GGA-PBE gives MnSn$_{3}$Te$_{4}$ (space group Pm$\bar{3}$m) a volume of 30.9 Å³/atom. PET-MAD-S 1.6 (machine-learned potential) predicts that zinc blende TaC has a volume of 14.0 Å³/atom. Experiment gives TaC (Fm-3m) a volume of 11.04 Å³/atom (diffraction). GGA-PBE gives V$_{2}$NiB (space group I$\bar{4}$) a largest local magnetic moment (spin contribution) of 0.010 μB. GGA-PBEsol gives HfWTi2O8 (space group Cmmm) (-1% uniaxial strain along [100]) a calculated E$_{gap}$ of 0.00 eV. GGA-PBEsol predicts that BaPbTi$_{2}$O$_{6}$ (space group P4/mmm) has a volume of 12.4 Å³/atom. SCAN gives PtNi3 (space group Cmmm) a density of states within about 0.2 eV of the Fermi energy of 0.870 states/eV per atom, a ⟨v$_{F}$⟩ of 3.168 10⁵ m/s, a spin polarization near the Fermi level of -62.58 % and a largest local magnetic moment (spin contribution) of 0.947 μB. PET-OMAD-S (machine-learned potential) gives CdZnSeTe (space group P3m1) (+2.4% uniaxial strain along [11-20]) a volume of 28.3 Å³/atom. GGA-PBE gives SnSiO$_{4}$ (space group Pmn2$_{1}$) (+0.5% biaxial strain in the (001) plane) a lattice constant a of 3.001 Å, a cell parameter along the b axis of 9.231 Å, a lattice parameter c of 4.450 Å, a volumetric mass density of 5.679 g/cc, a mean nearest-neighbour distance of 1.875 Å and a distance from oxygen to the closest atom in its first coordination shell of 1.782 Å.